Within PBEsol, monoclinic NbWTi2O8 (No. 6) (+2.4% equibiaxial strain in (100)) is found to have a cell volume per atom of 11.1 A^3/atom. Within PET-OMat-S (machine-learned potential), rhombohedral AuAgPb6 (No. 166) is found to have a cell volume per atom of 28.5 A^3/atom. Within PBE, tetragonal ZrNbN2 (No. 123) is found to have a cell volume per atom of 11.4 A^3/atom. Within PBE, Ta2Si (I4/mcm) is found to have a cell volume per atom of 16.2 A^3/atom. Within PET-OMAD-S (machine-learned potential), NbTaP2 (P-6m2) (-2% uniaxial strain along [1-100]) is found to have a cell volume per atom of 15.4 A^3/atom. rhombohedral Mg2TiSiO6 (No. 148) (R-3 atomic arrangement with 0% mixed pairs) was studied in r2SCAN, where its cell volume per atom equals 9.5 A^3/atom. B31 nickel monosilicide (at 6 GPa) was studied in SevenNet-l3i5 (machine-learned potential), where its cell volume per atom equals 11.8 A^3/atom. Experiment gives NiSi (Pnma) at ambient pressure a volume of 12.09 Å³/atom (diffraction). Within PBEsol, monoclinic Mn2Fe2Co (No. 8) (+3.6% equibiaxial strain in (001)) (remark: doubtful) is found to have a cell volume per atom of 10.6 A^3/atom. Within PBEsol, cubic Ge5C3 (No. 215) (under uniaxial strain of +2% in the [001] direction) is found to have a cell volume per atom of 14.4 A^3/atom. Within r2SCAN, CdZn2O3 (P63mc) (+1.6% uniaxial strain along [0001]) is found to have a cell volume per atom of 13.2 A^3/atom. tetragonal CoNiGeSi (No. 99) (-1.5% equibiaxial strain in (100)) was studied in PBEsol, where its cell volume per atom equals 11.8 A^3/atom. hexagonal BaLa3Sb3S (No. 187) was studied in PET-OMat-S (machine-learned potential), where its cell volume per atom equals 40.0 A^3/atom. Within PBEsol, α-quartz beryllium difluoride (No. 152) (remark: doubtful) is found to have a cell volume per atom of 11.5 A^3/atom. In experiments on it, the volume is 11.21 Å³/atom (100 K, diffraction). Within PET-MAD-S 1.6 (machine-learned potential), monoclinic Ti4CN3 (No. 12) (under uniaxial strain of +0.8% in the [100] direction) is found to have a cell volume per atom of 9.8 A^3/atom. Within PBEsol, cubic SrSnO3 (strontium tin oxide) (No. 221) (at 20 GPa) is found to have a cell volume per atom of 12.1 A^3/atom. Experiment gives SrSnO3 (Pnma) at ambient pressure a volume of 13.07 Å³/atom (diffraction). Within LDA, Cd3S2Se (P3m1) is found to have a cell volume per atom of 24.7 A^3/atom.